[DFT-r2SCAN] CNTi2 (P4/mmm, No. 123), dilute Cu dopant: heat of solution of Cu = 2.97 eV, heat of solution of Cu at saturation = 2.97 eV, change of volume by one atom of Cu = 8.8 Å³, excess of the heat at saturation over that from the element = 0.00 eV
[DFT (LDA)] Ca2Pd2Al (C2/c): mean energy of a set of vacancies = 1.65 eV
[DFT-r2SCAN] CdLi2S4Si (Pmn21, No. 31): formation energy = -1.14 eV/atom
[DFT-HSE06] NaCl-type ORa, spin polarization neglected: formation energy = -2.30 eV/atom
[DFT-r2SCAN] Ca2CrWO6 (P21/c), (001) surface: surface energy = 1.35 J/m2
[r2SCAN+rVV10] rocksaline MgMoN2(11-20): semilocal ionisation energy = 3.27 eV, semilocal electron affinity = 2.41 eV
[DFT-HSE06] AsOYZn (P4/nmm, No. 129): volume = 17.3 Å³/atom
[DFT-r2SCAN] Sb3SiZr5(10-10) (P63/mcm, No. 193): work function = 4.14 eV
[DFT-r2SCAN] C6HfZr5 (C2/m, No. 12): magnetic moment = 0.00 μB/atom
[DD-r2SCANH with spin-orbit coupling] CaFe2O4-type O4SrY2: computed band gap = 6.50 eV [experiment: band gap 6.1 eV (vacuum-ultraviolet reflectance)]
[DFT-r2SCAN] C4TiZr3 (Cmmm, No. 65): formation energy = -0.94 eV/atom
[r2SCAN+rVV10] Ag3KTe2(1 1 1) (C2/m, No. 12): surface energy = 0.39 J/m2